At the Stillinger-Weber (force field) level, ordered HgS0.5Se0.5 [P3m1] shows a volume of 26.6 Å³ per atom.
At the PBE+D3(BJ) level, ordered Hg0.5Zn0.5S0.5Te0.5 [P-4m2] shows a volume of 27.1 Å³ per atom.
According to DFT (LDA), Hf3Zr [Pmm2] has a volume of 21.0 Å³ per atom.
According to DFT (r2SCAN), Ga3Al4P7 [R3m] (R3m order with 43% unlike pairs) has a volume of 20.4 Å³ per atom.
At the rVV10 level, FeMn2 [P-3m1] (remark: doubtful) shows a volume of 10.7 Å³ per atom.
At the MACE-MPA-0 (machine-learned potential) level, HfTaTiVSi8 [Cm] (+1% uniaxial strain along [010]) shows a volume of 14.6 Å³ per atom.
At the r2SCAN+D3(BJ) level, TaPt2Se6 [C2/m] shows a volume of 22.1 Å³ per atom.
At the DFT (PBEsol) level, fluorite-type CoSi2 (-1.5% biaxial strain in the (001) plane) shows a volume of 12.4 Å³ per atom. In the lab, unstrained CoSi2 (Fm-3m) shows a volume of 12.87 Å³/atom (diffraction).
According to DFT (PBEsol), LaScTa2O8 [Cm] (+2% uniaxial strain along [100]) has a volume of 13.5 Å³ per atom.
At the SevenNet-l3i5 (machine-learned potential) level, Ba2NbSnO6 [P4/mmm] (at 5 GPa) shows a volume of 14.2 Å³ per atom.
At the CHGNet 0.3.0 (machine-learned potential) level, δ-WN [P-6m2] shows a volume of 10.4 Å³ per atom. Measurements on it find a volume of 10.23 Å³/atom (diffraction).
At the DFT (r2SCAN) level, YSc4InN6 [C2/m] (+1.6% biaxial strain in the (001) plane) shows a volume of 12.5 Å³ per atom.
According to rev-vdW-DF2, FeBrI [R3m] has a volume of 27.2 Å³ per atom.
At the MACE-MPA-0 (machine-learned potential) level, Sr2HfPbO6 [C2/m] shows a volume of 14.5 Å³ per atom.
At the DFT (PBEsol) level, B1 ZnO (+0.8% biaxial strain in the (001) plane) shows a volume of 9.8 Å³ per atom. When unstrained ZnO (P63mc) is measured, the volume is 11.90 Å³/atom (293 K, diffraction).
According to PBE+D3(BJ), WMo3S8 [Pmm2] (-1% biaxial strain in the (010) plane) has a volume of 17.0 Å³ per atom.